| formula | symmetry | case | functional | result | experimental value |
|---|---|---|---|---|---|
| rhombohedral LiF2H | No. 166 | - | GGA-PBE | lattice parameter a 3.031 Å; lattice parameter c 13.26 Å; volumetric mass density 2.171 g/cm3; mean NN distance 1.373 Å; minimum first-shell distance around Li 2.046 Å; maximum first-shell Li–neighbour separation r_max 2.046 Å | a = 3.003, c = 13.186 Å (CsCl2I type), density 2.22 g/cm³ |
| monoclinic ordered As2S1.5Te1.5 | No. 12 | at 3 gigapascals | r2SCAN+D3(BJ) | lattice parameter a 19.04 Å; unit cell dimension b 3.792 Å; lattice parameter c 6.414 Å; volumetric mass density 5.606 g/cm3; mean NN distance 2.553 Å; average first-shell bond length around the As site 2.644 Å | - |
| WMoS4 | P-6m2 | at 1.5 GPa | PBE+D3(BJ) | lattice parameter a 3.138 Å; lattice parameter c 11.89 Å; volumetric mass density 6.683 g/cm3; mean NN distance 2.398 Å; minimum first-shell distance around S 2.394 Å; maximum first-shell S–neighbour separation r_max 2.402 Å | - |
| tetragonal AgCuSn | No. 139 | - | r²SCAN | lattice parameter a 4.183 Å; lattice parameter c 12.63 Å; volumetric mass density 8.723 g/cm3; mean NN distance 2.711 Å; minimum first-shell distance around Ag 2.693 Å; maximum first-shell Ag–neighbour separation r_max 2.959 Å | - |
| orthorhombic TiNbGe2Si2 | No. 22 | -2% [010] uniaxial strain | GGA-PBEsol | lattice parameter a 4.896 Å; unit cell dimension b 8.261 Å; lattice parameter c 8.689 Å; volumetric mass density 6.468 g/cm3; mean NN distance 2.575 Å; minimum first-shell distance around Ge 2.562 Å | - |
| HfTiO4 | P-421m | - | GGA-PBE | lattice parameter a 4.755 Å; lattice parameter c 6.201 Å; volumetric mass density 6.877 g/cm3; mean NN distance 1.986 Å | HfTiO4 (Pbcn): density 7.21 g/cm³ |
| CdCl2-type NiCl2 | No. 166 | - | rev-vdW-DF2 | lattice parameter a 3.449 Å; lattice parameter c 16.96 Å; volumetric mass density 3.694 g/cm3; mean NN distance 2.384 Å; minimum first-shell distance around Ni 2.384 Å; maximum first-shell Ni–neighbour separation r_max 2.384 Å | a = 3.483, c = 17.4 Å (diffraction), density 3.544 g/cm³ |
| tetragonal LiBeAs | No. 129 | (110)-plane biaxial strain: +1.5% | GGA-PBE | lattice parameter a 3.750 Å; lattice parameter c 6.292 Å; volumetric mass density 3.413 g/cm3; mean NN distance 2.463 Å; minimum first-shell distance around Li 2.710 Å; maximum first-shell Li–neighbour separation r_max 2.878 Å | unstrained LiBeAs (ZrSiS type, P4/nmm): a = 3.749, c = 6.219 Å (single crystal, X-ray diffraction), density 3.41 g/cm³ (single crystal) |
| Y2AuO4 | I4/mmm | - | GGA-PBEsol | lattice parameter a 4.034 Å; lattice parameter c 11.44 Å; volumetric mass density 7.827 g/cm3; mean NN distance 2.166 Å | - |
| rhombohedral GaBP2 | No. 160 | (0001)-plane biaxial strain: -3% | r²SCAN | lattice parameter a 3.422 Å; lattice parameter c 17.79 Å; volumetric mass density 3.936 g/cm3; mean NN distance 2.053 Å; minimum first-shell distance around Ga 2.223 Å; maximum first-shell Ga–neighbour separation r_max 2.332 Å | - |
| monoclinic ordered PdGe0.5Si0.5 | No. 4 | (100)-plane biaxial strain: -1.5% | GGA-PBEsol | lattice parameter a 5.060 Å; unit cell dimension b 4.635 Å; lattice parameter c 5.071 Å; volumetric mass density 8.819 g/cm3; mean NN distance 2.463 Å; minimum first-shell distance around Pd 2.405 Å | - |
| orthorhombic SrPbHf2O6 | No. 38 | -0.8% [010] uniaxial strain | GGA-PBEsol | lattice parameter a 4.143 Å; unit cell dimension b 8.108 Å; lattice parameter c 8.165 Å; volumetric mass density 9.055 g/cm3; mean NN distance 2.149 Å; minimum first-shell distance around O 2.027 Å | - |